GdCd4O(BO3)3 (Cm): calculated and measured properties

### Volume
| source | value | notes |
|---|---|---|
| DFT-PBEsol | 11.89 Å³/atom | calculated |
| LAK | 12.41 Å³/atom | calculated |
| DFT-PBE | 12.45 Å³/atom | calculated |
| vdW-DF3-opt2 | 12.06 Å³/atom | calculated |
| rVV10 | 12.44 Å³/atom | calculated |
| rev-vdW-DF2 | 12.13 Å³/atom | calculated |
| DFT (r2SCAN) | 12.03 Å³/atom | calculated |
| hybrid DFT (HSE06) | 12.09 Å³/atom | calculated |
| vdW-DF2 | 13.02 Å³/atom | calculated |
| PBE0 | 12.08 Å³/atom | calculated |
| r²SCANh | 11.95 Å³/atom | calculated |
| DFT (LDA) | 11.48 Å³/atom | calculated |
| r²SCAN0 | 11.86 Å³/atom | calculated |
| HSE06+D3 | 11.79 Å³/atom | calculated |
| expt. | 12.04 Å³/atom | 293 K, diffraction |